DFT results

Calculations on Ca4NiAu (C2/c) with r²SCAN yield a Ni-projected spin moment magnitude from a calculation with spin-orbit coupling of 0.21 Bohr magnetons.
With r2SCAN+U, we obtain for Ba2CuSn2F14 (C2/c) an energy above the convex hull of 65 meV per atom, a mass per unit volume of 4.83 g/cm³ and a formation energy E_f calculated with spin–orbit coupling (SOC) of -3.080 eV atom⁻¹.
Calculations on PdFe2Ta (#123) with r²SCAN yield a formation energy of -0.03 eV atom⁻¹.
With r²SCAN, we obtain for GaZrGe (#63) a DOS at EF of 0.40 per eV per atom.
With r²SCAN, we obtain for Ti2Bi2Sr2OF2 (#139) an EFG tensor eigenvalue Vzz for O of -2.10 ×10²¹ V/m², an EFG asymmetry parameter η at the O site of 0.38, a magnitude of the O quadrupole coupling constant of 1.30 MHz, a max. NQR freq. (O) of 0.379 MHz, an EFG tensor eigenvalue Vzz for F of 0.54 ×10²¹ V/m² and an EFG asymmetry parameter η at the F site of 0.18.
Calculations on Be2LaNaH8 (#147) with r²SCAN yield a number of electrons in occupied 5d states per La atom of 1.6, an occupied La 5d band center relative to the valence band maximum of -1.86 eV, a number of electrons in occupied 4f states per La atom of 0.2, an occupied La 4f band center relative to the valence band maximum of -0.51 eV, a number of electrons in occupied 1s states per H atom of 1.1 and an occupied H 1s band center relative to the valence band maximum of -1.64 eV.
Calculations on BiPtAs (#198) with r²SCAN yield a shear elastic modulus of 56.7 GPa, a modulus of elasticity of 146 GPa, a Poisson's coefficient ν of 0.29, a mass per unit volume of 12.2 g/cm³, a B of 116 GPa and a universal anisotropy index A^U of 0.44.
Calculations on Pt6MgSc (#123) with r²SCAN (remark: metallic, and in good metals electrons carry most of the heat) yield a bulk-to-shear modulus ratio of 2.28, a longitudinal elastic wave velocity (vl) of 4.48 km s⁻¹, a speed of sound (transverse waves) of 2.36 km s⁻¹, a mean sound velocity vm of 2.64 km s⁻¹, a T_Debye of 315 K and a theoretical minimum κL of 0.83 W m⁻¹ K⁻¹.
With r2SCAN+rVV10, we obtain for ordered SrAuSb0.5P0.5 (#187) an interband part of Im ε(ω) at a photon energy of 0.5 eV of 5.5, an interband part of Im ε(ω) at a photon energy of 0.75 eV of 7.0, an interband part of Im ε(ω) at a photon energy of 1 eV of 4.6, an interband part of Im ε(ω) at a photon energy of 1.25 eV of 5.4, an interband part of Im ε(ω) at a photon energy of 1.5 eV of 5.1 and an interband part of Im ε(ω) at a photon energy of 2 eV of 15.
Calculations on SnPbHg2Cs4 (#38) with r2SCAN shifted to the HSE06 gap + SOC yield a long-wavelength refractive index of 3.33, an ε∞ of 11.1, a refractive index n (λ = 589 nm) of 3.18, a Δn (long-wavelength limit) of 0.815, a Δn at 589 nm of 1.343 and an optical absorption edge at 1 μm⁻¹ (direct transitions only) of 0.80 eV.
With r²SCAN, we obtain for Co5Ba2P4 (#12) (remark: metallic, and in good metals electrons carry most of the heat) a bulk-to-shear modulus ratio of 1.64, a longitudinal elastic wave velocity (vl) of 5.10 km s⁻¹, a speed of sound (transverse waves) of 2.96 km s⁻¹, a mean sound velocity vm of 3.28 km s⁻¹, a T_Debye of 383 K and a theoretical minimum κL of 0.94 W m⁻¹ K⁻¹.
Calculations on ordered Cs0.6Na0.4I0.6Br0.4 (#139) with r2SCAN+rVV10 yield an EFG tensor eigenvalue Vzz for Na of 0.46 ×10²¹ V/m², an EFG asymmetry parameter η at the Na site of 0.00, a magnitude of the Na quadrupole coupling constant of 1.15 MHz, a max. NQR freq. (Na) of 0.575 MHz, an EFG tensor eigenvalue Vzz for Br of 0.26 ×10²¹ V/m² and an EFG asymmetry parameter η at the Br site of 0.00.
With r²SCAN, we obtain for AgCu3 (#139) a plasma frequency of 8.81 eV, a root-mean-square Fermi velocity of 11.7 ×10⁵ m/s, an electrical resistivity times electron MFP of 7.57 ×10⁻¹⁶ Ω m², a smallest principal plasma frequency of 8.62 eV, a largest principal plasma frequency of 9.19 eV and a best-axis ρλ of 7.01 ×10⁻¹⁶ Ω m².
Calculations on TiZr2C2 (#12) with r²SCAN yield an EFG tensor eigenvalue Vzz for Ti of -9.91 ×10²¹ V/m², an EFG asymmetry parameter η at the Ti site of 0.80, a magnitude of the Ti quadrupole coupling constant of 59.2 MHz and a max. NQR freq. (Ti) of 11.8 MHz.
With r²SCAN, we obtain for MgGaRhO4 (Imma) a number of electrons in occupied 4s states per Ga atom of 0.5, an occupied Ga 4s band center relative to the valence band maximum of -7.40 eV, a number of electrons in occupied 4p states per Ga atom of 0.7, an occupied Ga 4p band center relative to the valence band maximum of -5.49 eV, a number of electrons in occupied 4d states per Rh atom of 7.3 and an occupied Rh 4d band center relative to the valence band maximum of -2.54 eV.
With r²SCAN, we obtain for Al3PtY (#107) a plasma frequency of 5.10 eV, a root-mean-square Fermi velocity of 6.81 ×10⁵ m/s, an electrical resistivity times electron MFP of 13.3 ×10⁻¹⁶ Ω m², a smallest principal plasma frequency of 5.09 eV, a largest principal plasma frequency of 5.11 eV and a best-axis ρλ of 13.2 ×10⁻¹⁶ Ω m².
With r2SCAN+U, we obtain for tetragonal CrRbF3 perovskite (#140) a closest Cr–F contact distance of 1.97 Å and a closest Rb–F contact distance of 2.98 Å.
Calculations on Cu3VTe3S (R3m) with r²SCAN yield an average electron effective mass of 2.10 m0.
With r²SCAN, we obtain for Au3Pd4Mn2 (#12) a plasma frequency of 3.75 eV, a root-mean-square Fermi velocity of 5.71 ×10⁵ m/s, an electrical resistivity times electron MFP of 21.9 ×10⁻¹⁶ Ω m², a smallest principal plasma frequency of 2.98 eV, a largest principal plasma frequency of 4.54 eV and a best-axis ρλ of 15.3 ×10⁻¹⁶ Ω m².
With r2SCAN+rVV10, we obtain for C4H13N3NiO6V2 (P-1) a Ni local moment of 1.56 Bohr magnetons.
Calculations on Zn2Ir2Co2TaHf (#115) with r²SCAN yield a worst-axis resistivity scaling figure of merit ρ0 × λ of 20.5 ×10⁻¹⁶ Ω m².
Calculations on AlRh2La2 (#15) with r²SCAN yield a plasma frequency of 2.24 eV, a root-mean-square Fermi velocity of 3.36 ×10⁵ m/s, an electrical resistivity times electron MFP of 35.9 ×10⁻¹⁶ Ω m², a smallest principal plasma frequency of 1.96 eV, a largest principal plasma frequency of 2.50 eV and a best-axis ρλ of 28.9 ×10⁻¹⁶ Ω m².
Calculations on AlPt2Si (#11) with r²SCAN yield an ε′(633 nm) of -6.4 and an imaginary permittivity ε″ at 633 nm of 10.
With r2SCAN+rVV10, we obtain for SrSbF (P21/m) an absorption cross section per particle volume (C_abs/V) for a small sphere immersed in water, 400 to 700 nm of 31 μm²/μm³ and an absorption cross section per particle volume (C_abs/V) for a small sphere immersed in water, 700 to 1350 nm of 1.8 μm²/μm³.
Calculations on GeO (#19) with r2SCAN shifted to the HSE06 gap yield a calculated optical absorption onset relative to Eg of 0.03 eV, an optical absorption edge at 10 μm⁻¹ (direct transitions only) of 3.05 eV, an absorption coefficient at 589 nm from direct transitions of 5.1 per μm and an ideal solar cell efficiency η (thickness L = 0.5 μm, direct absorption) of 28.5 %.
Calculations on InLa3O6 (#36) with r2SCAN shifted to the HSE06 gap yield a refractive index at 589 nm for light polarized along a of 2.01, a refractive index n along [010] at λ = 589 nm of 2.02 and a refractive index n in the crystallographic c direction at λ = 589 nm of 2.06.
Calculations on SrP2O6 (P21/c) with r²SCAN yield an energy above the convex hull of 7 meV per atom, an E_coh of 5.57 eV atom⁻¹ and a mass per unit volume of 3.19 g/cm³. As measured, SrP2O6 (amorphous) has a density of 3.2 g/cm³.
With r²SCAN, we obtain for Co2Te3 (#167) an average volume per atom of 21.0 A^3/atom.
With r²SCAN, we obtain for Pd3La2Si (#25) an average volume per atom of 22.3 A^3/atom.
With r²SCAN, we obtain for Cr3Zr2Si4 (#14) a Zr 4d partial density of states at the Fermi level per eV per Zr atom of 0.38, a Cr 3d partial density of states at the Fermi level per eV per Cr atom of 0.56 and a Si 3p partial density of states at the Fermi level per eV per Si atom of 0.080.
With r2SCAN+rVV10, we obtain for Zr3Ba2S8 (#12) an incompressibility of 53 GPa.
With r²SCAN, we obtain for ScSi2 (#63) an average volume per atom of 16.8 A^3/atom. When ScSi2 (P6/mmm) is measured, the volume is 14.97 Å³/atom (diffraction).